Calculated properties

crystal  symmetry  system  theory  result  experimental value
BaZrN$_{2}$  I-42d, tetragonal  -  r2SCAN  elastic Debye temperature 290.5 K  -
Fe$_{5}$CoNi  Cm, monoclinic  (100) biaxial strain, ε$_{∥}$ = -4.5%, ε$_{⊥}$ = 0  r2SCAN  density of states within about 0.2 eV of the Fermi level 0.628 states/eV per atom; spin polarisation near the Fermi level -61.26 %; largest spin moment on one atom 2.781 μB; energy relative to the unstrained cell 77.65 meV/atom; mean in-plane stress, positive in tension -26.53 GPa  -
Al$_{3}$Ga$_{3}$P$_{2}$As$_{4}$  P3m1, trigonal  -  PBEsol  formation energy -0.40 eV/atom  -
ZnTiO$_{3}$  R-3, rhombohedral  -  r2SCAN  volume 10.5 Å³/atom  -
ordered BaHf$_{0.75}$Ti$_{0.25}$O$_{3}$  Amm2, orthorhombic  -  PBEsol  volume 13.9 Å³/atom  -
brownmillerite Ba$_{2}$In$_{2}$O$_{5}$  -  -1% [010] uniaxial strain  r2SCAN  energy relative to the unstrained cell 0.599 meV/atom; uniaxial stress, positive in tension -0.992 GPa  -
Hf3NbN  Pm-3m  -  RPA@r2SCAN  formation energy -0.70 eV/atom  -
Ni$_{3}$Pt$_{4}$Cu  P4/mmm, tetragonal  +1% [001] uniaxial strain  LDA  volume 12.6 Å³/atom  -
L10 VIr  -  -  r2SCAN  elastic Debye temperature 408.2 K  -
Co$_{2}$BiSbO$_{8}$  Immm, orthorhombic  -  mBEEF  calculated band gap 0.00 eV  -
C5FeSe5  C2/c  -1% biaxial strain in the (100) plane  HSE06  calculated band gap 2.25 eV  -
ScTaPt$_{4}$Ga$_{2}$  P-6m2, hexagonal  -  r2SCAN+SOC  density of states within about 0.2 eV of the Fermi level 0.411 states/eV per atom  -
Ca$_{3}$Cd$_{2}$Ge$_{4}$  C2/m, monoclinic  -  SevenNet-0 (machine-learned potential)  lowest optical phonon at the zone centre (negative if imaginary) 31.28 cm⁻¹  -
Ca$_{3}$In$_{3}$Sn$_{2}$VO$_{14}$  P321, trigonal  -  HSE06  onset of strong absorption (10 per μm) 3.361 eV; reflectance at 589 nm 11.70 %; refractive index at 589 nm 2.040; refractive index at 193 nm 1.988; extinction coefficient at 193 nm 0.822  -
Pd5Au  P4/mmm  -  PET-OMAD-S (machine-learned potential)  bulk modulus 190 GPa  -
C$_{6}$H$_{6}$N$_{4}$O$_{2}$  P-1, triclinic  -  HSE06+D3  volume 9.2 Å³/atom  volume = 9.31 Å³/atom (153 K, diffraction)